Simulation summary

r2SCAN meta-GGA predicts that Zr2PbN [P63/mmc] has a mean atomic volume of 17.9 A^3/atom.
r2SCAN meta-GGA gives Co4Rh [I4/m, No. 87] a theoretical density of 9.60 g/cm3, an energy above the convex hull of competing phases of -4 meV atom⁻¹, a cohesive energy of the solid of 4.89 eV/atom and a total DOS at the Fermi energy of 0.76 per eV per atom.
r2SCAN+rVV10 gives CsAsSe2(010) surface [P2_1/c, No. 14] a surface energy γ of 0.21 J/m^2.
r2SCAN+rVV10 gives SrAlSiN3 [Pmn21] a magnetic moment per atom of 0.00 μB/atom.
r2SCAN+rVV10 predicts that Cd2Sn2Sb3As [C2] has a shear elastic modulus of 21 GPa and a Young's modulus of 55 GPa.
r2SCANh gives Zn16TiSi7O32 [I-4, No. 82] a mean atomic volume of 11.4 A^3/atom.
r2SCAN+rVV10 gives ScGa3(NO2)4(NO3)16(001) surface [I-4, No. 82] a surface energy γ of 0.21 J/m^2.
the study of a defect in HSE06 (with r2SCAN+rVV10's lattice and size correction) gives Cl substituting for S in beta-GeS2 an EA − E_VBM of the defect (HSE06) of 2.12 eV, a HSE06 ionization energy of the deepest defect level, measured from the nearer band edge of 1.43 eV and a dopant donor ionisation energy from the conduction-band edge calculated with HSE06 of 1.43 eV.
r2SCAN meta-GGA predicts that Ta3Se4 [P63/m] has a magnetic moment per atom of 0.00 μB/atom.
r2SCAN meta-GGA predicts that Zr5ZnSb3(10-10) surface [P6_3/mcm, No. 193] has a surface energy γ of 1.23 J/m^2.
r2SCAN meta-GGA predicts that PbInO2 [R-3m, No. 166] has a mean atomic volume of 16.6 A^3/atom.
r2SCAN meta-GGA predicts that NdAlGe [I4_1md, No. 109] has a theoretical density of 6.07 g/cm3, an energy above the convex hull of competing phases of -61 meV atom⁻¹ and a total DOS at the Fermi energy of 0.05 per eV per atom.
r2SCAN+U gives orthorhombic NdMnO3 a compression modulus of 152 GPa.
r2SCAN meta-GGA gives BaSrLaBiO6 [P-1] an ε_elec from r2SCAN of 4.35.
HSE06 hybrid DFT predicts that Tl2ZrTe3 [P2_1/m, No. 11] has a calculated bandgap energy of 0.40 eV.
r2SCAN+rVV10 predicts that olivine-type Mg2SnSe4 has a mean atomic volume of 24.9 A^3/atom.
r2SCAN+rVV10 gives ScNbNi2Sn2 [I-42d] a formation energy of -0.61 eV/atom.
the study of doping limits (r2SCAN+rVV10, against HSE06's band edges) predicts that Rb2Pt(CN)4 [Imma, No. 74] has a p-type pinning energy relative to the VBM of 2.92 eV.
r2SCANh predicts that Sn3GeO5 [Cc, No. 9] (non-spin-polarized) has a calculated direct gap Eg^dir of 2.85 eV and a theoretical density of 5.60 g/cm3.
r2SCAN+rVV10 predicts that Ag2HgGeSeS3 [Pmn21] has a surface energy weighted by Wulff facet area fractions of 0.37 J/m^2 and a Wulff area fraction of the main facet family of 36 %.
r2SCAN meta-GGA predicts that Mg2IrCu3 [R-3m, No. 166] has a magnetic moment per atom of 0.00 μB/atom.
r2SCAN meta-GGA predicts that TaPt8 [I4/mmm, No. 139] has a Wulff shape elongation of 1.15, a Wulff shape flatness of 1, a Wulff area fraction of the main facet family of 47.9 %, a surface energy weighted by Wulff facet area fractions of 1.96 J/m^2, a formation energy of a 5 nm nanoparticle of -0.204 eV/atom and a particle sphericity from the Wulff construction of 0.94.
the study of doping limits (r2SCAN, against HSE06's band edges) predicts that Ga2SnTe [I-42d, No. 122] has a p-type pinning energy relative to the VBM of -0.13 eV and an n-type doping limit below the conduction band minimum of 0.05 eV.
r2SCAN meta-GGA predicts that Ir8SiAs23 [Pm] has a magnetic moment per atom of 0.00 μB/atom.
r2SCAN meta-GGA predicts that Cd3SiO5(101) surface [P4/nmm, No. 129] has an energy of adsorption of NH3 at a metal or metalloid ion site of -1.17 eV.
r2SCAN meta-GGA gives Y4SiSe3 [I4/mmm, No. 139] a formation energy of -1.83 eV/atom.
r2SCAN meta-GGA gives Y5NiS4 [C2/m, No. 12] a theoretical density of 4.88 g/cm3, an energy above the convex hull of competing phases of 22 meV atom⁻¹, a cohesive energy of the solid of 5.59 eV/atom and a total DOS at the Fermi energy of 0.50 per eV per atom.
r2SCAN+rVV10 predicts that Ni5AsSe2 [I4/mmm] has an E_exf of 31.9 meV Å⁻² and an exfoliation energy E_exf (dispersion term omitted) of 8.87 meV Å⁻².
HSE06 hybrid DFT predicts that V2Te2O9 [Fdd2] has a calculated direct gap Eg^dir of 3.59 eV and a calculated Eg^SOC of 3.58 eV. In experiments on V2Te2O9 (Fdd2), the band gap is 2.0 eV (single crystal, absorption edge).
r2SCAN+U+rVV10 gives cubic BaTiO3 a theoretical density of 6.12 g/cm3. When it is measured, the density is 6.02 g/cm³ (cubic).
r2SCAN, against HSE06's band edges predicts that interstitial H in Sm3Cu3Sb4 [I-43d] has a formation energy of interstitial H⁺ with the Fermi level at the valence band maximum of 1.12 eV.
r2SCAN meta-GGA predicts that Zr2SiN [P6_3/mmc, No. 194] has a formation energy of -1.24 eV/atom.